Calculations on Nb<sub>2</sub>TiTa<sub>2</sub>C<sub>5</sub> in R3m, rhombohedral with r2SCAN meta-GGA yield a cell volume per atom of 11 A^3/atom.

With r2SCAN meta-GGA, we obtain for Pd<sub>3</sub>Ag<sub>2</sub> in P4/mmm, tetragonal a cell volume per atom of 16 A^3/atom.

With HSEsol, we obtain for AuCu<sub>4</sub>In in Cmmm, orthorhombic a cell volume per atom of 14 A^3/atom.

With DFT (PBEsol), we obtain for Pd<sub>2</sub>Pt<sub>7</sub>AuAg in Cm, monoclinic ((010) in-plane biaxial strain of -0.5%) a cell volume per atom of 15 A^3/atom.

With DFT (PBEsol), we obtain for RbIn<sub>2</sub>TiCl<sub>6</sub> in R3, rhombohedral a cell volume per atom of 30 A^3/atom.

Calculations on Nb<sub>3</sub>Cu in Pm-3n, cubic with r²SCAN-L yield a cell volume per atom of 17 A^3/atom.

With DFT (PBEsol), we obtain for titanium dioxide in Fd-3m, cubic a cell volume per atom of 24 A^3/atom. When TiO2 (P42/mnm) is measured, the volume is 10.41 Å³/atom (diffraction).

With r2SCAN meta-GGA, we obtain for Ba2SrWO6 in C2/m (+1.5% biaxial strain in the (010) plane) a cell volume per atom of 16 A^3/atom.

Calculations on diiron boride in I4/mcm, tetragonal ((001) in-plane biaxial strain of +1.2%) with SevenNet-0 (machine-learned potential) yield a cell volume per atom of 9 A^3/atom. In the lab, unstrained Fe2B (I4/mcm) shows a volume of 9.24 Å³/atom (diffraction).

With SG4, we obtain for ScAuAl in P-62c (-0.8% biaxial strain in the (10-10) plane) a cell volume per atom of 18 A^3/atom.

Calculations on MgCd<sub>2</sub>S<sub>3</sub> in P3m1, trigonal with PBEsol+D3 yield a cell volume per atom of 24 A^3/atom.

With r²SCAN+SOC, we obtain for MgHf<sub>2</sub>Pt<sub>4</sub>Zn in R-3m, rhombohedral (uniaxial strain ∥ [0001]: +2.4%) a cell volume per atom of 17 A^3/atom.

Calculations on SbOI<sub>3</sub> in C2/m, monoclinic with rev-vdW-DF2 yield a cell volume per atom of 32 A^3/atom.

Calculations on MnN in I4/mmm (+1% biaxial strain in the (100) plane) with PET-OMat-S (machine-learned potential) yield a cell volume per atom of 9 A^3/atom.

Calculations on C<sub>22</sub>H<sub>18</sub>B<sub>2</sub> in P2<sub>1</sub>/c, monoclinic (at 4 GPa) with HSE06+D3 yield a cell volume per atom of 8 A^3/atom. As measured, C22H18B2 (P21/c) at ambient pressure has a volume of 9.31 Å³/atom (108 K, diffraction).

Calculations on Sb2O5 in C2/c with MACE-MPA-0 (machine-learned potential) yield a cell volume per atom of 12 A^3/atom. In experiments on Sb2O5 (C2/c), the volume is 11.37 Å³/atom (diffraction).

With r2SCAN meta-GGA, we obtain for V<sub>6</sub>Ni<sub>3</sub>Pt in Amm2, orthorhombic a cell volume per atom of 12 A^3/atom.

Calculations on ScHf<sub>2</sub>N<sub>3</sub> in P-3m1, trigonal with DFT (PBEsol) yield a cell volume per atom of 11 A^3/atom.

Calculations on ordered ZnGa<sub>0.5</sub>In<sub>0.5</sub> in Pmma, orthorhombic with DFT (PBEsol) yield a cell volume per atom of 18 A^3/atom.

With DFT-LDA, we obtain for CoCN2 in P63/mmc a cell volume per atom of 8 A^3/atom.

With r2SCAN meta-GGA, we obtain for TiIrO<sub>4</sub> in I4<sub>1</sub>md, tetragonal a cell volume per atom of 11 A^3/atom.

With HSE06+D3, we obtain for C<sub>6</sub>H<sub>4</sub>BrAsO<sub>2</sub> in P1, triclinic (at 2 GPa) a cell volume per atom of 12 A^3/atom.

With rev-vdW-DF2, we obtain for TlInCl<sub>6</sub> in C2, monoclinic ((001) in-plane biaxial strain of -1.2%) a cell volume per atom of 27 A^3/atom.

Calculations on Ga3AlP2SbAs in P1 with GFN1-xTB (tight binding) yield a cell volume per atom of 24 A^3/atom.